Calculated properties

r2SCAN gives hexagonal LaNi4Cu (P-6m2) a magnetic moment of 0.2 μB/atom.

HSE06 gives 2H-LiNbS2 a magnetic moment of 0.0 μB/atom.

r2SCAN+U+rVV10 predicts that orthorhombic Cu2CoTeO6 (Ibca) has a volume of 11 Å³/atom.

r2SCAN+rVV10 gives monoclinic Hg3HfSe2Cl6 (P21/c) a volume of 27 Å³/atom. In the lab, Hg3HfSe2Cl6 (P21/c) shows a volume of 27.10 Å³/atom (diffraction).

G0W0 with the Bethe-Salpeter equation (from r2SCAN) gives rhombohedral RbTlO2 (R-3m) (remark: estimated for the indirect exciton, with the direct one at 2.03 eV) a calculated optical gap by G0W0 and the Bethe-Salpeter equation of 1.91 eV.

r2SCAN predicts that tetragonal CuGaSnSe4 (I-4) has a bulk modulus of 39 GPa.

phonons alone in r2SCAN, at 300 K predicts that Sc4TiN5 (C2/m) (spin-orbit: if heavy) has a phonon-limited resistivity at 300 K of 18.54 μΩ cm and a mean free path of electrons at 300 K in r2SCAN, with any correction for spin-orbit coupling of 12.6 nm.

r2SCAN+rVV10 gives beta-plumbous oxide (Pbcm) a lattice thermal conductivity in r2SCAN with dispersion forces at 300 K in the best direction of 6.8 W/(m K).

r2SCAN+U gives NiV2O6 (C2/m) a shear modulus of 41 GPa and a Young's modulus of 101 GPa.

r2SCAN gives the (321) face of tetragonal YCu4Zn8 (I4/mmm) a surface energy of 1.4 J/m2.

anisotropic Eliashberg theory in r2SCAN gives orthorhombic PtAu3Ga2 (Cmc21) a superconducting temperature by anisotropic Eliashberg theory in r2SCAN of 1.0 K.

r2SCAN predicts that orthorhombic Si2Se (Cmcm) has a magnetic moment of 0.0 μB/atom.

Ziman's formula (on r2SCAN's electron-phonon coupling, with PBEsol's spin-orbit correction) predicts that Ca4CdTl3 (I4/mmm) has a rise of the phonon-limited resistivity with temperature at 300 K in r2SCAN, with any correction for spin-orbit coupling of 0.340 % per K.

r2SCAN+U predicts that orthorhombic CuCrTeO6 (Pnn2) has a volume of 10 Å³/atom.

r2SCAN gives kesterite Ag2FeSnS4 a calculated band gap of 0.4 eV.

r2SCAN gives monoclinic Ag2CdGeTe2S2 (C2) a Debye mean of the sound speeds of 1.83 km/s, a highest sound speed in any direction of 3.74 km/s, a lowest sound speed in any direction of 1.27 km/s, an acoustic impedance of a polycrystal of 19.3 MRayl and a least lattice thermal conductivity at 300 K by Cahill's model of 0.40 W/(m K).

r2SCAN+rVV10 predicts that kyanite (Al2SiO5) has a volume of 9 Å³/atom. When Al2SiO5 (P-1) is measured, the volume is 9.14 Å³/atom (diffraction).

Boltzmann equation in PET-MAD, on a structure that the potential relaxed and DFT didn't predicts that rhombohedral ZnGaAsS (R3m) (temperature: 300, grain: 20) has a mean lattice thermal conductivity in grains of 20 nm at 300 K by the Boltzmann equation in a learned potential of 3.80 W/(m K).

r2SCAN gives tetragonal Ag2InGaTe4 (I-4) a lattice thermal conductivity in its best direction at 300 K by the Boltzmann equation in r2SCAN of 1.71 W/(m K) and a share of the lattice thermal conductivity in r2SCAN at 300 K that is left in grains of 50 nm of 42.6 %.

r2SCAN predicts that Zr2GaC MAX phase has a magnetic moment of 0.0 μB/atom.

r2SCAN gives monoclinic Sc3Se2S2 (C2/m) a formation energy of -2.1 eV/atom.

Eliashberg theory (on r2SCAN's linear response, with PBEsol's spin-orbit correction) gives orthorhombic Ta3WB4 (Amm2) a product of λ and the phonons' mean square energy of 643 meV² and a logarithmic mean energy of the phonons that couple in r2SCAN, with any correction for spin-orbit coupling of 27.3 meV.

r2SCANh gives trigonal Ca5Ta4O15 (P-3c1) a calculated band gap of 4.8 eV.

r2SCAN predicts that the (011) face of orthorhombic CsTlHg2Se4 (I222) has a surface energy of 0.2 J/m2.

r2SCAN, with independent particles gives Ta2MnAl3 (P63/mmc) a film's extinction coefficient k at 365 nm of 2.68 and a film's refractive index n at 365 nm of 2.66.

r2SCAN, harmonic gives Ti4SiN3 (P63/mmc) (element: Si) a lowest optical phonon at Γ (negative if imaginary) by r2SCAN of 75 cm⁻¹, a highest phonon at Γ without the LO shift by r2SCAN of 580 cm⁻¹, a lowest phonon among the waves that double the cell (negative if imaginary) by r2SCAN of 43 cm⁻¹, a most imaginary phonon (negative, or 0 if there is none) by r2SCAN of 0 cm⁻¹, a top of the phonon spectrum by r2SCAN of 599 cm⁻¹ and a mean phonon frequency by r2SCAN of 367 cm⁻¹.

HSE06 gives monoclinic Ge4SiS6 (Cc) a calculated band gap of 2.2 eV.

r2SCAN, for the best-conducting or the mean polarisation gives hexagonal Zr6CuBi2 (P-62m) (remark: above a zero of ε1 at 0.82 eV that is too damped to count) an energy of the lowest plasmon for the best-conducting or the mean polarisation of 16.54 eV.

r2SCAN+rVV10 gives the (110) surface of CuHg2BSe4 (I-42m) (remark: perhaps lowered by a distortion) a surface energy of 0.4 J/m2.

r2SCAN gives nitratine (nitrate of soda) (R-3c) a magnetic moment of 0.0 μB/atom.

r2SCAN, for the best-conducting or the mean polarisation predicts that monoclinic Ca2ZnGa3 (Cm) (remark: above a zero of ε1 at 0.83 eV that is too damped to count) has an energy of the lowest plasmon for the best-conducting or the mean polarisation of 13.10 eV.

r2SCAN, for the best-conducting or the mean polarisation predicts that hexagonal ScNi5 (P6/mmm) has an energy of the lowest plasmon for the best-conducting or the mean polarisation of 8.59 eV.